First-principles data

1. (110)-oriented WMn$_{2}$Sn surface in Fm$\bar{3}$m, no. 225, 8.6 Å film: DFT (PBE) (remark: doubtful) electronic density of states near the Fermi level (within about 0.2 eV) 1.250 states/eV per atom
2. BAlAsSb in R3m, no. 160: DFT (PBEsol) average volume per atom 20.5 Å3/atom
3. In$_{2}$AlGa$_{2}$As$_{5}$ in P1, no. 1: DFT (PBEsol) average volume per atom 24.8 Å3/atom
4. Ga$_{4}$SeS$_{3}$ in Cm, no. 8, two-dimensional crystal, 1 layer: r2SCAN+D3(BJ) cleaving energy 0.27 J/m2
5. Ca$_{2}$GeO$_{4}$ in P2$_{1}$/c, no. 14, substitutional N on the O site (N$_{\mathrm{O}}$) (site 2 of 4), 1 in 16: PW91 total magnetic moment per cell 1 μB, max. atomic spin moment m$_{s}$ 0.527 μB
6. Sn$_{2}$SiGe$_{3}$N$_{8}$ in Pm, no. 6: DFT (PBE) (remark: doubtful: it includes the strain energy of another functional's geometry) alloy formation enthalpy from the P$\bar{6}$ parent compounds Sn$_{3}$Ge$_{3}$N$_{8}$ and Si$_{3}$Ge$_{3}$N$_{8}$ 50.67 meV per atom
7. (10$\bar{1}$1)-oriented NbFe$_{6}$Ge$_{6}$ surface in P6/mmm, no. 191, 7.7 Å film: DFT (PBE) net magnetization 0.97 μB/atom
8. HfTiO$_{4}$, (100)-oriented film, about 12 Å thick (on the ordered crystal's own axes), with Se for the outermost O: DFT (PBEsol) IP 6.03 eV
9. KRbSn$_{2}$O$_{3}$ in R$\bar{3}$m, no. 166: DFT (PBEsol) elastic stiffness coefficient c$_{33}$ 44.10 GPa, elastic stiffness coefficient c$_{44}$ 15.15 GPa, highest Gamma-point phonon wavenumber of the calculated cell 689.8 cm⁻¹, ν (Hill average) 0.191, polycrystalline longitudinal elastic wave velocity v$_{l}$ 3.613 km s⁻¹, transverse wave speed c$_{T}$ in a polycrystalline solid 2.233 km s⁻¹
10. TaNbN$_{2}$ in P$\bar{6}$m2, no. 187, neutral Ta-on-Nb antisite (Ta$_{\mathrm{Nb}}$), 36-atom cell, from the pure elements: MACE-MPA-0 (machine-learned potential) formation energy E$_{f}$ -0.07 eV
11. Cd$_{6}$MgHg$_{5}$S$_{6}$Te$_{6}$ in P31m, no. 157: r2SCAN+D4 (remark: doubtful: it includes the strain energy of another functional's geometry) heat of formation -0.48 eV per atom
12. (10$\bar{1}$0)-oriented C14 Laves phase BaMg$_{2}$ surface, 5.6 Å film: DFT-LDA E$_{surf}$ 0.56 J/m2
13. HfZr$_{2}$TiO$_{8}$ in Cmmm, no. 65, substitutional N on the O site (N$_{\mathrm{O}}$) (next to 1 Hf and 2 Zr), 1 in 16: r2SCANh calculated HOMO-LUMO energy gap ΔE$_{HL}$ 2.172 eV, total magnetic moment per cell 1 μB, max. atomic spin moment m$_{s}$ 0.543 μB
14. (010)-oriented In$_{2}$GaP$_{3}$ surface in Imm2, no. 44, 12.1 Å film: HSE06@PBE E$_{vac}$ − E$_{CBM}$ 3.61 eV
15. rock salt ZnO: SevenNet-l3i5 (machine-learned potential) average volume per atom 10.2 Å3/atom; vs experiment: ZnO (P63mc): volume 11.80 Å³/atom (diffraction)
16. InN in F-43m, (110) surface, 7.1 Å film: DFT (PBE) avg. NN distance r$_{NN}$ 2.124 Å, separation of the film's two opposite outermost atomic planes 5.448 Å, smallest interatomic separation 2.081 Å